Crystal, Symmetry, Case, Functional, Result, observed
NbTaC₂, "R3m, #160", -, PBEsol, density of electronic states g(E) within roughly 0.2 eV on either side of the Fermi level 0.428 states/eV per atom; Fermi-surface average of vF 5.414 10⁵ m/s; polarization-averaged intraband plasma energy 5.463 eV; intraband plasma frequency ωp (E ∥ ab) 5.452 eV; c-axis unscreened plasma energy 5.484 eV; direction-averaged resistivity scaling figure of merit (ρ0λ) 10.62 10⁻¹⁶ Ω m², -
Sc₃AlN₄, "C2/m, #12", -2.4% biaxial (001) strain at constant perpendicular cell length, r²SCAN, lowest zone-centre optic mode frequency (negative when imaginary) 206.4 1/cm, -
Sc6HgAlC2, P4/mmm, -, PBE, density of electronic states g(E) within roughly 0.2 eV on either side of the Fermi level 0.708 states/eV per atom, -
Sn₆C₅, "C2/m, #12", -, LDA, density of electronic states g(E) within roughly 0.4 eV on either side of the Fermi level 0.298 states/eV per atom, -
HfMg2, Fd-3m, -, PBEsol, ΔEf 0.3 eV atom⁻¹, -
LiMnTiO₄, "C2/c, #15", -, PBE+U, magnetization M 0.0 μB/atom, -
ε-Ti2N, P42/mnm, at 4 GPa, r²SCAN, atomic volume 12 Å³/atom, Ti2N (P42/mnm) at ambient pressure: volume 12.37 Å³/atom (diffraction)
La₂Au₄ZnGe, "R-3m, #166", -, PBEsol, ΔEf -0.6 eV atom⁻¹, -
Ti₃IrSi₄, "Pm, #6", -1% equibiaxial strain in (001), PBE, density of electronic states g(E) within roughly 0.2 eV on either side of the Fermi level 0.571 states/eV per atom; strain energy Es 2.139 meV per atom; mean in-plane stress σ∥ (positive = tensile) -2.276 GPa, -
Ge₂ZrTiO₆, "P4mm, #99", -, PBEsol, conduction-band effective mass 0.44 m0, -
ZrOS, "P-4m2, #115", -, PBE+D3(BJ), atomic volume 19 Å³/atom, ZrOS (P213): volume 15.40 Å³/atom (diffraction)
Nb₂CN, "P4/mmm, #123", -, r²SCAN, density of electronic states g(E) within roughly 0.4 eV on either side of the Fermi level 0.412 states/eV per atom; ΔE vs. Imma order 26.21 meV per atom, -